First-principles data

Gd<sub>3</sub>(BO<sub>3</sub>)<sub>2</sub>F<sub>3</sub> [C2/c] by HSE06 -> theoretical bandgap 7.4 eV
PtS [P42/mmc] by G0W0 with spin-orbit coupling -> theoretical bandgap 1.3 eV [observed: band gap 0.64 eV (tetragonal, B17, polycrystal, thermal gap, p-type)]
clausthalite (PbSe) by G0W0 with spin-orbit coupling -> theoretical bandgap 0.3 eV [observed: band gap 0.28 eV (300 K)]
CuZnGaSe<sub>3</sub> [C222<sub>1</sub>] by r²SCAN+rVV10 -> theoretical bandgap 0.8 eV
ZnN<sub>2</sub>H<sub>4</sub>Te [P2<sub>1</sub>] by HSE06 -> theoretical bandgap 3.4 eV
HgInPSe [Pmn21] by HSE06 -> theoretical bandgap 0.7 eV
CoAsS [Pca2<sub>1</sub>] by r2SCAN -> theoretical bandgap 1.1 eV [observed: band gap 0.5 eV (cobaltite)]
Zn<sub>15</sub>IrO<sub>12</sub>S<sub>4</sub> [Cm] by HSE06 -> theoretical bandgap 1.8 eV
Sr<sub>2</sub>TmGaSe<sub>5</sub> [Cmc2<sub>1</sub>] by r²SCAN+rVV10 (remark: 4f levels left out) -> theoretical bandgap 1.6 eV
InGaTe [Cmcm] by HSE06 -> theoretical bandgap 0.0 eV
Pb<sub>15</sub>ZnZr<sub>16</sub>O<sub>48</sub> [Imm2] by HSE06 -> theoretical bandgap 4.0 eV
Mg<sub>5</sub>SeS<sub>4</sub> [R-3m] by r²SCAN+rVV10 -> theoretical bandgap 2.7 eV
KTb<sub>2</sub>CuS<sub>4</sub> [Cmcm] by r²SCAN+rVV10 (remark: 4f levels left out) -> theoretical bandgap 1.1 eV
Sr2Ag16Hg [R3m] by r2SCAN -> theoretical bandgap 0.0 eV
Zn<sub>2</sub>AlO<sub>2</sub>N [Cmc2<sub>1</sub>] by HSE06 -> theoretical bandgap 3.0 eV
AgIn<sub>7</sub>Nb<sub>8</sub>F<sub>48</sub> [R-3] by HSE06 -> theoretical bandgap 3.7 eV
BaHfN<sub>2</sub> [P4/nmm] by HSE06 -> theoretical bandgap 2.2 eV [observed: band gap 2.17 eV (polycrystal, optical absorption edge)]
C2SO4F4 [P21/c] by evGW0 -> theoretical bandgap 12.0 eV
OsZn<sub>15</sub>Sn<sub>16</sub>As<sub>24</sub>N<sub>8</sub> [P1] by HSE06 -> theoretical bandgap 0.3 eV
Sr<sub>2</sub>Nb<sub>8</sub>O<sub>11</sub> [I4/mmm] by r2SCAN -> theoretical bandgap 0.0 eV
KNdO<sub>2</sub> [R-3m] by HSE06 (remark: 4f levels left out) -> theoretical bandgap 5.2 eV
ZnTiNb<sub>2</sub>O<sub>8</sub> [C2/c] by HSE06 -> theoretical bandgap 4.5 eV
Mg<sub>2</sub>InSbN<sub>4</sub> [Pmn2<sub>1</sub>] by HSE06 -> theoretical bandgap 2.3 eV
AgGaTeS [Cc] by an optimally tuned hybrid with spin-orbit coupling -> theoretical bandgap 1.9 eV